hybrid DFT (HSE06) predicts that substitutional palladium on the vanadium site (Pd_V) in scheelite-type ScVO₄ (I4₁/a, tetragonal) (1 in 4) has a calculated maximum gap around the Fermi energy of 1.556 eV, a calculated gap between the highest occupied and lowest unoccupied levels of 0.880 eV, a net spin magnetisation per cell of 1 Bohr magnetons and a maximum site-projected spin moment of 0.294 Bohr magnetons. As measured, undoped ScVO4 (I41/amd) has an optical gap of 3.49 eV (77 K, lowest band of the luminescence excitation spectrum). hybrid DFT (HSE06) predicts that substitutional antimony on the selenium site (SbSe) (site 3 of 3) in ordered PbS₀.₆₂₅Se₀.₃₇₅ (Cm, monoclinic) (16.7% Sb) has a calculated maximum gap around the Fermi energy of 0.509 eV and a calculated gap between the highest occupied and lowest unoccupied levels of 0.000 eV. HISS+SOC gives Tl substituting for K in RbKAlF5 (Pmmm) (1 in 4) a calculated maximum gap around the Fermi energy of 6.878 eV and a calculated gap between the highest occupied and lowest unoccupied levels of 6.878 eV. HSE06+D3(BJ) predicts that BaH5O3Br (P4/nmm) has a calculated maximum gap around the Fermi energy of 6.323 eV and a calculated gap between the highest occupied and lowest unoccupied levels of 6.323 eV.